r2SCAN meta-GGA run on beta-Si₃N₄, external pressure of 9 GPa finished: atomic volume = 10 A^3/atom; vs measured: Si3N4 (P63/m) at ambient pressure: volume = 10.39 Å³/atom (200 K, diffraction)
r2SCAN meta-GGA run on ordered In₀.₄Ga₀.₆N (I4̄m2), external pressure of 2 GPa (remark: without LO-TO splitting) finished: ω_max(Γ) = 682 cm-1
PET-MAD-S 1.6 (machine-learned potential) run on ordered InSb₀.₂₅P₀.₇₅ (Cm) finished: E_form = -0.3 eV/atom
HSE06 hybrid DFT run on TlAlS₂ (thallium aluminum sulfide) (I4̄m2) finished: theoretical direct band gap = 2.961 eV